Calculated properties

DFT (PBEsol) run on ordered TaGe0.25Si1.75 in Pmm2 finished: average volume per atom = 14.6 Å3/atom
DFT (r2SCAN) run on potassium lanthanum sulfide in R-3m finished: average volume per atom = 29.2 Å3/atom [measured: volume 28.79 Å³/atom (300 K, diffraction)]
PET-OMat-S (machine-learned potential) run on Ag3Au in P-6m2 finished: average volume per atom = 17.9 Å3/atom
HSEsol run on VMgGe in P4/nmm, under 2 GPa finished: average volume per atom = 15.9 Å3/atom